DFT results

As measured, Ta2O5 (phase not stated) has a formation enthalpy of -2100 kJ/mol, or -3.1 eV/atom (298 K). Within r²SCAN, B-Ta2O5 (remark: doubtful: it includes the strain energy of another functional's geometry) is found to have an energy of formation of -3.11 eV/atom. Within PBEsol, a nanosheet of InSbTe3 (in-plane strain: +2%, biaxial) (remark: doubtful) is found to have an electron affinity of 4.66 eV. Within HSE06@PBE, a nanosheet of In2TeSe (in-plane strain: -2%, biaxial) is found to have a calculated smallest direct gap of 1.690 eV. Within PBE+U, tetragonal Ni3SiO5 (P4/nmm, No. 129) is found to have a lattice constant a of 6.471 Å and a lattice constant c of 4.521 Å. tetragonal Ga2NAs (P-4m2, No. 115) was studied in PBEsol, where its volume equals 16.4 Å³/atom. Within PBE, rhombohedral HgRuP2 (R3m, No. 160) (external pressure of 6 GPa) is found to have a density of states within about 0.2 eV of the Fermi level of 0.750 states/eV per atom and a mean Fermi velocity of 3.955 10⁵ m/s. Within PBEsol, hexagonal Ti3Co3Ge2Si (P-6, No. 174) (+1% (0001) biaxial strain) is found to have a strain normal to the (0001) plane of -1.014 %. Within PBEsol, B1 YN is found to have a shear modulus (Hill average) of 128.8 GPa, a Young's modulus (Hill average) of 308.9 GPa, an elastic constant C11 of 348.4 GPa, an elastic constant C12 of 82.31 GPa and an elastic constant C44 of 126.1 GPa. Within r²SCAN, orthorhombic SnGeS2 (Pmc21, No. 26) is found to have a mean electron mass of 0.33 m_e. Within PBE, trigonal InGa2BP4 (P3m1, No. 156) (P3m1 configuration, 40% heteroatomic pairs) is found to have an energy relative to the P3m1 order with 20% unlike pairs of -0.859 meV/atom. Within r²SCAN+D3(BJ), trigonal Pt2Se3Te (P-3m1, No. 164) is found to have a density of states within about 0.4 eV of the Fermi level of 0.275 states/eV per atom. Experimentally, CsPbF3 (Pm-3m) has a density of 6 g/cm³ and a = 4.775 Å (diffraction). cubic perovskite CsPbF3 was studied in r²SCAN, where its density equals 5.844 g/cm³, its mean distance to the nearest neighbour equals 2.616 Å, its lattice constant a equals 4.832 Å and its mean distance from the F site to its 2 nearest neighbours equals 2.416 Å.